Simulation summary

HTaO$_{3}$ in R$\bar{3}$c
functional: r²SCAN
⟨ε$_{∞}$⟩: 5.977
polarization-averaged long-wavelength refractive index: 2.445
double refraction (n$_{e}$ − n$_{o}$): -0.038

SnCdSe$_{2}$, two-dimensional crystal, uniaxial strain ε$_{xx}$ = +1.5%, x ∥ shortest lattice vector
functional: r2SCAN+D3(BJ)
computed E$_{g}$: 1.63 eV

Al$_{3}$NP$_{2}$ in P3m1, fixed Ga$_{3}$NP$_{2}$ cell
functional: PET-OMat-S (machine-learned potential)
remark: without LO-TO splitting
ω$_{max}$(Γ): 645 1/cm

IrPt3Si4 in Pm, -2.4% biaxial strain in the (010) plane
functional: r²SCAN
a-axis lattice constant: 5.379 Å
unit cell dimension b: 3.692 Å
cell length c: 5.845 Å
calculated density: 12.73 g/cm3
average nearest-neighbor distance: 2.397 Å
shortest bond length from Ir to its first coordination sphere: 2.388 Å

ZrNCl, two-dimensional crystal, uniaxial strain of -1.5% in the sheet plane, transverse to the shortest primitive vector
functional: PBEsol
minimum optical phonon frequency ω$_{min}$ at the Γ point (imaginary modes negative): 120.2 1/cm

NiMn$_{2}$SnO$_{6}$ in R3
functional: MACE-MPA-0 (machine-learned potential)
remark: not the ground state
minimum optical phonon frequency ω$_{min}$ at the Γ point (imaginary modes negative): 143.5 1/cm

rock salt GeS in Fm$\bar{3}$m
functional: rSCAN
atomic volume: 19.5 Å3/atom
experimental value: GeS (Pnma): volume = 20.54 Å³/atom (diffraction)

YSc$_{2}$In$_{2}$N$_{5}$ in R3m, biaxially strained by -3% in the (0001) plane
functional: PBE
electron band mass: 0.52 mₑ